Simulation summary

Compound; Symmetry; System; Functional; Remark; Result; experiment
Al2PBi; P3m1; -; r2SCAN meta-GGA; -; atomic volume 26.0 Å3/atom; -
VZr2N3; P-3m1, #164; -; DFT-LDA; doubtful; density of states N(E) averaged over approximately E_F ± 0.2 eV 0.523 states/eV per atom; -
MgZnGeO4; I212121; -; rigid-ion Morse (force field); -; bulk modulus K 115 GPa; -
hexagonal La2O3; P-3m1; +2.25% biaxial strain in the (0001) plane; DFT (PBEsol); -; "lowest ω_opt(Γ) (< 0 if imaginary) 103.8 1/cm; mean electronic dielectric constant ε_∞ 4.909; static refractive index n(0) averaged over directions 2.216; birefringence Δn (n_e − n_o) 0.007"; unstrained La2O3 (P-3m1): electronic permittivity 4 (from refractive index squared), refractive index 2.03 (at 589 nm)
NbScBa2O6; Pmm2, #25; +1.2% biaxial strain in the (010) plane; DFT (PBE); doubtful; electron effective mass m* 1.01 m_0; -
RuMnO4; Pmmm; -; r2SCAN meta-GGA; -; magnetic moment 0.02 Bohr magnetons per atom; -
LuF3; P-3m1, #164; -2.4% uniaxial strain along [0001]; PBE+D3; doubtful; lowest ω_opt(Γ) (< 0 if imaginary) 90.43 1/cm; -
B2 NiSi; Pm-3m, #221; -; DFT (PBE); without LO-TO splitting; highest optical phonon frequency at Γ 215 1/cm; NiSi (Pnma): highest zone-centre phonon 398 cm⁻¹ (film, Raman scattering at room temperature)
In4P2AsSb; P-4m2; -; MACE-MPA-0 (machine-learned potential); -; bulk modulus K 55 GPa; -
ZnCd2Te3; I-4m2, #119; at 3 GPa; SevenNet-0+D3(BJ) (machine-learned potential); -; atomic volume 30.5 Å3/atom; -
NiMo6Se8; R-3, #148; -; optB88-vdW; -; magnetic moment 0.00 Bohr magnetons per atom; -
Hf4CN3; I4/mmm; -; SCAN; -; density of states N(E) averaged over approximately E_F ± 0.4 eV 0.237 states/eV per atom; -
BaPO3; P2_1/c, #14; +3% uniaxial strain along [100]; PET-OMAD-S (machine-learned potential); -; atomic volume 17.7 Å3/atom; -
GaBPSb; P3m1; -; DFT-LDA; -; "polycrystalline shear wave velocity 3.627 km s⁻¹; θ_D from elastic constants 450.5 K"; -
CaGa2H2; P-3m1; -; PET-OMat-S (machine-learned potential); -; "second-order elastic constant C44 31.78 GPa; Hill-averaged Poisson ratio 0.227; polycrystalline longitudinal sound velocity 4.611 km s⁻¹; polycrystalline shear wave velocity 2.739 km s⁻¹; θ_D from elastic constants 370.7 K"; -
BaPbS2; R-3m; -; DFT (PBEsol); -; computed direct band gap 1.698 eV; -
TiHfSn2O6; Amm2, #38; +2.4% uniaxial strain along [001], other dimensions held; DFT (PBEsol); -; electron effective mass m* 1.01 m_0; -
diamond-cubic Ge; Fd-3m; -; PW91; doubtful: it includes the strain energy of another functional's geometry; energy with respect to the hexagonal diamond structure -16.88 meV/atom; -
trigonal Se; -; -; MACE-MPA-0+D3(BJ) (machine-learned potential); "doubtful: it relaxed to a cell whose proportions differ from the given one's by over 8%; without LO-TO splitting"; highest optical phonon frequency at Γ 206 1/cm; highest zone-centre phonon 237 cm⁻¹ (trigonal selenium, single crystal, A1, Raman)
GeSi2C2; Imm2, #44; -; SevenNet-l3i5 (machine-learned potential); doubtful: it includes the strain energy of another functional's geometry; ΔE_f 0.54 eV/atom; -
Gd2Rh5B4; Fmmm; -; PBE+U; -; "a-axis length 5.471 angstrom; lattice parameter b 9.822 angstrom; lattice parameter c 11.33 angstrom"; -
Y2GaBP4; Pm, #6; -; DFT (PBEsol); -; average distance from the P site to the atoms in its nearest-neighbour shell 2.147 angstrom; -
Sn2ZnCdO6; R3, #146; +1% biaxial strain in the (0001) plane; DFT (PBE); -; electron effective mass m* 0.15 m_0; -
BAs; P-6m2, #187; -; rev-vdW-DF2; doubtful; lattice parameter c 7.384 angstrom; -
SnSi3C4; Amm2, #38; -1.6% uniaxial strain along [100]; r2SCAN meta-GGA; -; "hole conductivity effective mass (directional harmonic mean) 0.458 m_0; strain energy 3.878 meV/atom; σ_uniaxial (tensile > 0) -6.592 GPa"; -
Al2GaInSb4; P-4m2, #115; -; PET-OMat-S (machine-learned potential); -; ΔE_f -0.13 eV/atom; -
InGaCu2Se4; I-4, #82; -2.4% biaxial strain in the (001) plane; DFT (PBEsol); -; "strain energy 6.194 meV/atom; half-trace of the in-plane stress tensor (compression negative) -1.860 GPa"; -
CuPt-ordered AlGaAs2; -; +0.75% uniaxial strain along [0001]; PET-OMat-S+D3(BJ) (machine-learned potential); without LO-TO splitting; highest optical phonon frequency at Γ 359 1/cm; -
Mg2SSe; P3m1, #156; at 2 GPa; mBJ; -; electron effective mass m* 0.31 m_0; -
AlTa4C3 MAX phase; -; +2.4% biaxial strain in the (0001) plane, other dimensions held; r2SCAN+SOC; -; density of states N(E) averaged over approximately E_F ± 0.4 eV 0.301 states/eV per atom; -
Ga4SbP3As2; Cm; +2% biaxial strain in the (001) plane, other dimensions held; PBEsol+D3(BJ); -; computed E_gap 0.20 eV; -
simple cubic Si; -; -; PET-OMAD-S (machine-learned potential); -; atomic volume 15.8 Å3/atom; Si (Fd-3m): volume 20.02 Å³/atom (diffraction)